Calculated properties

N12 run on monoclinic MgFe₂O₃ (#12), P = 1.5 GPa (remark: not the ground state) finished: atomic volume = 9 Å^3/atom
DFT-r2SCAN run on hexagonal Sc₃AuZn₃Si₂ (#189) finished: atomic volume = 17 Å^3/atom
SCAN run on hexagonal Pt₂B (#194) finished: atomic volume = 12 Å^3/atom
SevenNet-0 (machine-learned potential) run on FeMg2 (Cmcm) finished: atomic volume = 17 Å^3/atom
DFT-r2SCAN run on monoclinic Sr₄GeSI₂ (#10) finished: atomic volume = 36 Å^3/atom
DFT-r2SCAN run on cubic RuPdP (#216) finished: atomic volume = 14 Å^3/atom
DFT-PBEsol run on hexagonal Ti₄ZnInO₂ (#187), +2.4% (10-10) biaxial strain finished: atomic volume = 14 Å^3/atom
MS1 run on tetragonal Ti₂InSi (#123) finished: atomic volume = 17 Å^3/atom
PET-OMat-S (machine-learned potential) run on orthorhombic Ga₂STe₂ (#44) finished: atomic volume = 30 Å^3/atom
r²SCAN+D4 run on cinnabar-type HgTe finished: atomic volume = 31 Å^3/atom [experimental value: HgTe (F-43m): volume = 33.85 Å³/atom (diffraction)]
DFT-PBEsol run on ScZrZn4Ga2 (P-6m2) finished: atomic volume = 16 Å^3/atom
DFT-PBEsol run on monoclinic NaAlSe₂ (#5), -1.2% [010] uniaxial strain finished: atomic volume = 36 Å^3/atom [experimental value: unstrained NaAlSe2 (C2/c): volume = 24.88 Å³/atom (diffraction)]
DFT-r2SCAN run on Ba3GaO (Pm-3m) finished: atomic volume = 32 Å^3/atom
rSCAN run on orthorhombic HfB (#63) finished: atomic volume = 13 Å^3/atom
DFT-HSE06 run on Fe7Al2 (P-3m1), +2.4% biaxial strain in the (0001) plane finished: atomic volume = 13 Å^3/atom
DFT-PBEsol run on orthorhombic Nb₂Mo₃Si (#65) finished: atomic volume = 15 Å^3/atom
DFT-PBEsol run on orthorhombic Y₃Cu₂ (#65) finished: atomic volume = 23 Å^3/atom
r²SCAN+rVV10 run on triclinic ordered LiSrBr₀.₅Cl₂.₅ (#1) finished: atomic volume = 25 Å^3/atom
SevenNet-0 (machine-learned potential) run on NbRu2Al (Fm-3m), +0.8% uniaxial strain along [001] finished: atomic volume = 15 Å^3/atom [experimental value: unstrained NbRu2Al (Fm-3m): volume = 14.43 Å³/atom (diffraction)]
HSE12s+SOC run on CaYPt2 (Fm-3m) finished: atomic volume = 21 Å^3/atom
DFT-r2SCAN run on BaMgO2 (P4/nmm) finished: atomic volume = 15 Å^3/atom
MACE-MPA-0 (machine-learned potential) run on orthorhombic Ba₂MgS₃ (#71) finished: atomic volume = 28 Å^3/atom
mBEEF run on hexagonal Ir₂B₃ (#194) finished: atomic volume = 10 Å^3/atom
PET-OMAD-S (machine-learned potential) run on ZrGaTl2 (I4/mmm) finished: atomic volume = 21 Å^3/atom